Computed values

| Formula | Space group | System | Theory | V/N [Å3/atom] | experimental value |
|---|---|---|---|---|---|
| hexagonal FeGe | P6/mmm | - | r2SCAN | 14.7 | FeGe (P213): volume = 12.89 Å³/atom (diffraction) |
| V₆WRe | P4/mmm, #123 | - | r2SCAN | 13.7 | - |
| Tl₃SbS₃ | R3m, #160 | - | r2SCAN+rVV10 | 28.1 | - |
| Cs₃MnI₅ | I4/mcm, #140 | - | r2SCAN+U | 49.2 | - |
| LiReO4 | P6422 | - | PBE | 21.1 | LiReO4 (P-1): volume = 14.47 Å³/atom (diffraction) |
| NiGeSe | Pca2₁, #29 | - | PBE | 16.6 | - |
| CaSm₃C | R3m, #160 | - | r2SCAN | 30.3 | - |
| C6N4S6 | P-1 | - | r2SCAN+D4 | 16.1 | - |
| H₄POCl | Cm, #8 | - | r2SCAN+D4 | 13.8 | - |
| CsNaCrN2 | C2/m | - | r2SCAN | 18.4 | - |
| La₂MgO₄ | I4/m, #87 | - | r2SCAN+U | 17.1 | - |
| Li13Sn5 | P-3m1 | - | r2SCAN | 18.0 | volume = 18.20 Å³/atom (diffraction) |
| C₂SF₆ | P2₁/m, #11 | - | r2SCAN+D4 | 13.5 | - |
| AgAlSiS4 | I-4 | - | PBE | 22.6 | - |
| TiTeI | P6₃mc, #186 | - | r2SCAN+rVV10 | 29.1 | - |
| AgAu(CN)₂ | Immm, #71 | - | r2SCAN | 17.1 | - |
| Nb₉Rh | Cmcm, #63 | - | PBE | 18.1 | - |
| HfI3 | P-62m | - | HSE06 | 45.9 | - |
| BiZnO₂Br | P4mm, #99 | - | r2SCAN+rVV10 | 18.8 | - |
| Ag7O8(NO3) | Fmm2 | - | r2SCAN | 12.7 | - |
| NaCuFe₂Se₄ | Cm, #8 | - | r2SCAN | 24.9 | - |
| MgSe | Cm | no spin | r2SCAN+rVV10 | 24.2 | - |
| Sc2RuBe2 | P4/mbm | - | LDA | 14.0 | - |
| BeP2N4 | Fd-3m | - | r2SCAN | 7.6 | - |
| CsCu3TiS4 | C2221 | - | r2SCAN+rVV10 | 20.4 | - |
| Ir2MnAl | Pm-3m | - | r2SCAN | 13.7 | - |
| KNd₂CuSe₄ | Cmcm, #63 | - | PBE | 28.0 | - |
| Sc₃In₃Sn₄ | Cmmm, #65 | - | r2SCAN | 23.3 | - |
| DyRh₂In | Fm3̄m, #225 | - | PBE | 18.3 | - |
| SrZrO₃ | Cmcm, #63 | - | r2SCAN | 13.9 | SrZrO3 (Pnma): volume = 13.79 Å³/atom (diffraction) |
| K₂PdSb₂ | Cmcm, #63 | spin polarisation off | r2SCAN | 33.0 | - |
| CaB2Se4 | Cccm | - | r2SCAN+rVV10 | 20.7 | - |